Simulation summary

Compound; Symmetry; Functional; Remark; Result; observed
monoclinic Li2ZrO3; C2/c; HSE06; -; formation energy -2.84 eV/atom; formation enthalpy = -1760.2 kJ/mol (298.15 K)
Ti3RbO5N; C2/m; r2SCAN+rVV10; -; "modulus of elasticity in shear 35 GPa; Young's modulus E 91 GPa"; -
Tl4CsF5; I-4; r2SCAN; -; mass per unit volume 7.50 g/cc; -
RhSr2; I4/mcm; r2SCAN; -; formation energy -0.14 eV/atom; -
HfS2; P63/mmc; r2SCAN+D4; -; V/N 22.7 Å3/atom; -
Mg5CdBi4; R3m; r2SCAN; -; magnetic moment per atom 0.00 Bohr magnetons per atom; -
C4N4S4; P-1; r2SCAN+D4; -; formation energy 0.51 eV/atom; -
LaEuO2I2; P4mm; r2SCAN; the magnetic order is undecided; magnetic moment per atom 1.00 Bohr magnetons per atom; -
NaPF6; R-3; PBE; -; magnetic moment per atom 0.00 Bohr magnetons per atom; -
MnAgRb2F6; I4/mmm; r2SCAN+U; -; V/N 16.2 Å3/atom; -
Zr2ScCS2; P63mc; PBEsol; -; "mass per unit volume 5.35 g/cc; density of states at the Fermi energy 0.35 per eV per atom"; -
V3Cr3O10; P-1; r2SCAN+U; -; V/N 10.1 Å3/atom; -
Mn2Lu5O12; C2/m; PBE; -; formation energy -2.89 eV/atom; -
V2O5; P21/m; r2SCAN+rVV10; -; bulk modulus B0 39 GPa; V2O5 (Pmmn): bulk modulus = 50 GPa
Rh2ErSi; Cmcm; PBE; -; V/N 17.6 Å3/atom; -
Mn3Cs2O4; Ibam; r2SCAN+rVV10; -; "mass per unit volume 5.29 g/cc; cohesive energy per atom 4.38 eV/atom"; -
CeMoSi; Pmmn; r2SCAN; -; "mass per unit volume 7.08 g/cc; energy relative to competing phases 57 meV atom⁻¹; cohesive energy per atom 5.21 eV/atom; density of states at the Fermi energy 1.15 per eV per atom"; -
Y4ScNi2BiF; I4/mcm; r2SCAN; -; V/N 22.3 Å3/atom; -
MoCuTl2F6; Fm-3m; HSE06; -; formation energy -1.99 eV/atom; -
Fe4O8H3; Pm; r2SCAN+U; -; "largest site-resolved magnetic moment 3.92 Bohr magnetons; μ_0M_s 0.08 T; abs((N_↑ − N_↓)/(N_↑ + N_↓)) at EF 34 %; ferromagnetic stabilization energy relative to the lowest competing magnetic order -112 meV per magnetic atom"; -
ZnVF6; P-1; r2SCAN+U; -; V/N 12.3 Å3/atom; -
theta-Ni2Si; P63/mmc; r2SCAN; -; V/N 10.7 Å3/atom; volume = 10.51 Å³/atom (diffraction)
PdBrF; Pmmn; HSE06; -; calculated minimum direct band gap 2.03 eV; -
HgPbO3; R-3c; r2SCAN; -; magnetic moment per atom 0.00 Bohr magnetons per atom; -
In3YCl6; P21/c; r2SCAN+rVV10; -; formation energy -1.67 eV/atom; -
Li2Mn3CuP3; P-4m2; r2SCAN; -; magnetic moment per atom 0.00 Bohr magnetons per atom; -
MgMn2Ni4Al; I41/amd; r2SCAN; -; formation energy -0.36 eV/atom; -
InYBa2Se5; Cmc21; HSE06; -; calculated minimum direct band gap 2.08 eV; band gap = 2.31 eV (powder, diffuse reflectance)
CrCuF6; R-3; r2SCAN+U; -; magnetic moment per atom 0.62 Bohr magnetons per atom; -
GaCl3; C2/m; rev-vdW-DF2; -; V/N 29.1 Å3/atom; volume = 29.31 Å³/atom (diffraction)
L12 Au3Li; -; r2SCAN; -; "mass per unit volume 15.15 g/cc; energy relative to competing phases -29 meV atom⁻¹; density of states at the Fermi energy 0.28 per eV per atom"; -
Cr2MnO6; P-1; r2SCAN+U; -; density of states at the Fermi energy 0.191 per eV per atom; -